DFT results

crystal  symmetry  system  functional  result  lab value
delafossite silver aluminate  No. 166  -  HSE06  cell volume per atom 11.0 Å³/atom  AgAlO2 (P63/mmc): volume 11.09 Å³/atom (diffraction)
Cd2SrSb2  No. 164  -  r²SCAN  magnetic moment 0.00 μ_B/atom  -
Bi2Pt2Cs  No. 139  wavelength: 1550, thickness: 10  GGA-PBE  lowest plasma energy ħω_p over all polarisations 1.34 eV; optical transmission window width above the lowest-energy plasmon 0.00 eV; optical reflectivity at a wavelength of 1550 nm 64 %; localised surface plasmon Q factor (−ε1/ε2) for 1550 nm light 2.18; lightness index L* 73; CIE a* -3  -
stannite-type copper manganese tin selenide  -  -  r²SCAN  computed bandgap 0.16 eV  Cu2MnSnSe4 (kesterite, I-4): band gap 0.88 eV (direct)
LaLi2Se2I  No. 164  -  PBEsol, at 300 K with vibrations  atomic volume at 300 K with phonon contributions (PBEsol) 26.08 Å³/atom  -
KNH2 (potassium amide)  No. 11  -  HSE06  computed smallest direct gap 3.68 eV  -
CuLaSiH  No. 156  -  GGA-PBEsol  electron-phonon-coupling-weighted log-average phonon energy 23.1 meV; λL (clean limit) 58 nm; intrinsic coherence length ξ0 441 nm; relative width of the superconducting gap distribution on the Fermi surface 38 %; twice the first moment of the Eliashberg function α²F(ω) 1118 meV²  -
PbO2 (lead dioxide)  No. 225  -  r²SCAN  magnetic moment 0.00 μ_B/atom  -
Be2BrF3  No. 5  -  r²SCAN  cell volume per atom 16.0 Å³/atom  -
ThO(CO3) (thorium oxycarbonate)  No. 38  -  r2SCAN+rVV10  magnetic moment 0.00 μ_B/atom  -
Sc2Mg3Cd3  P-4m2  -  r²SCAN  calculated density 4.91 g/cm³; energy relative to the most stable decomposition products 3 meV atom⁻¹; energy of cohesion 2.27 eV/atom; density of states at the Fermi energy 0.36 per eV per atom  -
Pb3Hg2AgCa3  No. 187  -  r²SCAN  cell volume per atom 27.4 Å³/atom  -